According to HSE06@PBE, hexagonal KCa4AsO3 (P-6m2) (-3% biaxial strain parallel to (10-10), zero out-of-plane strain) has a calculated Eg^dir of 2.399 eV.
At the r²SCAN level, tetragonal cadmium indium gallium selenide CdInGaSe4 (I-4) (-1.5% isotropic strain within the (110) plane) shows a calculated Eg^dir of 1.607 eV.
According to GGA-PBEsol, orthorhombic magnesium zinc oxide MgZn3O4 (Pmm2) has a calculated Eg^dir of 1.313 eV. Experiment gives Mg0.25Zn0.75O (alloy, wurtzite, P63mc) a band gap of 3.8 eV (film, 300 K, optical absorption).
According to GGA-PBE, cubic potassium rubidium sodium sulfide K3RbNa4S4 (P-43m) has a calculated Eg^dir of 2.339 eV.
According to HSEsol, a nanosheet of magnesium chloride MgCl2 has a calculated Eg^dir of 7.437 eV.
At the GGA-PBE level, a nanosheet of CaH4CdO4 shows a calculated Eg^dir of 2.892 eV.
At the GW (G₀W₀@PBEsol) level, zinc-blende GaN (F-43m) (+3% biaxial strain in the (110) plane, other dimensions held) shows a calculated Eg^dir of 2.261 eV. Experimentally, unstrained GaN (zincblende, F-43m) has a band gap of 3.23 eV (298 K).
At the r2SCAN+D4 level, the aluminum arsenide AlAs (-3% uniaxial deformation along [111]) shows a calculated Eg^dir of 2.585 eV. In the lab, unstrained AlAs (zincblende, F-43m) shows a smallest direct gap of 2.95 eV (300 K).
At the DFT-LDA level, trigonal GeSi3C4 (P3m1) shows a calculated Eg^dir of 3.376 eV.
According to r²SCAN, trigonal Mo4S3Se3Te2 (P3m1) has a calculated Eg^dir of 0.630 eV.
At the PBE+D3(BJ) level, rhombohedral In2SeS (R3m) shows a calculated Eg^dir of 0.483 eV.
According to HSE06@PBE, gamma-Y2Si2O7 has a calculated Eg^dir of 6.884 eV.